First-principles data

According to r2SCAN, the (010) surface of SrY2Ni4Ga2 (C2/m) (4.1 Å film) has a specific surface energy of 1.32 J/m^2. According to HSE06, Se substituting for As in chalcopyrite cadmium silicon arsenide (on 1 of 16 sublattice sites) (remark: doubtful: a missing or small moment may come from starting with too little spin, or none) has a theoretical largest eigenvalue gap in the neighborhood of the Fermi level of 1.093 eV and a theoretical HOMO-LUMO gap of 0.000 eV. Experiment gives undoped CdSiAs2 (chalcopyrite, I-42d) a band gap of 1.55 eV (298 K, direct). At the PBEsol level, K2Cd3SnP4 (Cm) (remark: without LO-TO splitting) shows a highest Γ-point phonon frequency of 311 cm^-1. At the HSE06 level, VRh6Al (P4/mmm) shows a D(E) averaged from about 0.4 eV below to about 0.4 eV above EF of 0.493 states/eV per atom. At the optB88-vdW level, Cd2Hg2SSe3 (Pm) shows a theoretical HOMO-LUMO gap of 0.015 eV. At the HSE06 level, a PdAu2In(100) slab (I-4m2) (10.3 Å thick film) (remark: doubtful: it includes the strain energy of another functional's geometry) shows a specific surface energy of 1.05 J/m^2. According to PBEsol, the (001) facet of silver nickelate (AgNiO2) (C2/c) (7.4 Å thick film) has a D(E) averaged from about 0.2 eV below to about 0.2 eV above EF of 0.312 states/eV per atom, a spin polarization ratio near the Fermi energy of 23.39 % and a maximum local spin moment of 0.663 Bohr magnetons. At the HSE06 level, neutral interstitial H in TiNb2Al2 (P4/mbm) (supercell size: 30 atoms) shows a D(E) averaged from about 0.4 eV below to about 0.4 eV above EF of 0.466 states/eV per atom. At the r2SCAN+rVV10 level, an InCdTiCl6(11-20) slab (P312) (13.2 Å thick film) shows a magnetic moment of 0.11 μB per atom. According to r2SCAN+rVV10, GeSbTe3 (P21/m) has a heat of formation of -0.06 eV/atom. At the HSEsol level, MgCd2Se3 (Imm2) shows a theoretical electronic band gap of 2.00 eV. According to PBEsol, AgHg2AlSe4 (I-42m) has a K0 of 56 GPa. At the HSE06 level, HgGa4Sb4Te (R3m) shows a theoretical electronic band gap of 0.46 eV. According to HSE06, Cd substituting for Hg (next to 2 Se and 2 Te) in Hg2Zn4SeTe5 (Cm) (on 1 of 6 sublattice sites) (remark: doubtful: it includes the strain energy of another functional's geometry) has a substitution energy of -0.75 eV. At the SevenNet-l3i5 (machine-learned potential) level, CaNiSi2 (Cmcm) (remark: without LO-TO splitting) shows a highest Γ-point phonon frequency of 410 cm^-1. At the MS-B86bl level, a (11-20) film of Ag5Al (about 9 Å thick ({110} on the underlying cubic axes)) shows a D(E) averaged from about 0.2 eV below to about 0.2 eV above EF of 0.365 states/eV per atom. At the MACE-MPA-0 (machine-learned potential) level, a neutral P vacancy defect in skutterudite rhodium triphosphide (supercell size: 32 atoms, chemical potential limit: Rh-rich) shows an E_form of 1.90 eV. According to MACE-MPA-0 (machine-learned potential), Co2PdNi4 (R-3m) has a volume per atom of 11.7 Å³/atom. At the PBEsol level, a (100) film of Ta3W2Mo (about 8 Å thick (on the ordered crystal's own axes), with Co for the outermost W) shows a magnetic moment of 0.10 μB per atom. According to HSE06, B substituting for Be in Be3ZnTe4 (P-43m) (x_B = 16.7%) has a theoretical largest eigenvalue gap in the neighborhood of the Fermi level of 1.064 eV and a theoretical HOMO-LUMO gap of 0.000 eV. According to HSE06, a Hf4Ru3Ir(100) slab (I4/mmm) (4.6 Å thick film) has a workfunction of 4.11 eV. According to r2SCAN, the (100) surface of BaSr2RhO5 (Immm) (7.6 Å film) has an ionization energy of 2.93 eV. According to PBEsol, the (100) surface of TiCo3 (I4/mmm) (3.6 Å film) has a magnetic moment of 0.64 μB per atom. According to HSE06, an In3GaP4(100) slab (I-42m) (11.5 Å thick film) has a theoretical min. direct gap of 1.905 eV. When In0.75Ga0.25P (P63mc) is measured, the band gap is 1.6 eV (nanostructure, 10 K, photoluminescence assigned to band-to-band emission). According to HSE06, an InMnF3(100) slab (C2/m) (10.8 Å thick film) (remark: not the ground state) has a theoretical electronic band gap of 3.26 eV. According to HSE06, S substituting for N in filled beta-Mn-type Mo3Pd2N (on 1 of 4 sublattice sites) has a D(E) averaged from about 0.4 eV below to about 0.4 eV above EF of 0.396 states/eV per atom. According to MACE-MPA-0 (machine-learned potential), Si substituting for Ga in Ga2Se5 (I4/m) (on 1 of 8 sublattice sites) has a substitution energy of 0.25 eV. According to HSE06, a neutral Lu vacancy defect in LuScCu2O2Se2 (P4mm) (supercell size: 32 atoms, reference: pure elements) (remark: doubtful: it includes the strain energy of another functional's geometry) has an E_form of 8.96 eV. At the optB88-vdW level, a neutral As vacancy defect (next to 3 Al and 3 In) in In3AlAs4 (R-3m) (supercell size: 32 atoms) (remark: doubtful) shows a D(E) averaged from about 0.4 eV below to about 0.4 eV above EF of 0.410 states/eV per atom. At the HSE06 level, RuSn8 (P-62m) shows a D(E) averaged from about 0.4 eV below to about 0.4 eV above EF of 0.465 states/eV per atom. According to r2SCAN, Ti substituting for Nb in a sheet of NbAsSe5 (on 1 of 4 sublattice sites) has a D(E) averaged from about 0.4 eV below to about 0.4 eV above EF of 0.324 states/eV per atom. At the r2SCAN level, Cd substituting for Ca (16-fold site) in Ca3PdZn8 (C2/m) (on 1 of 9 sublattice sites) shows a substitution energy of 0.48 eV.